First-principles data

crystal, symmetry, functional, result, lab value
zinc monoxide, F-43m, DFT-PBEsol, atomic volume 11.8 A^3/atom, "ZnO (P63mc): volume 11.90 Å³/atom (293 K, diffraction)"
rock salt calcium monoselenide, -, DFT-PBEsol, G_VRH 34.61 GPa; VRH-averaged elastic modulus E 84.98 GPa; elastic stiffness coefficient c11 118.3 GPa; elastic stiffness coefficient c12 18.84 GPa; elastic stiffness coefficient c44 27.06 GPa, -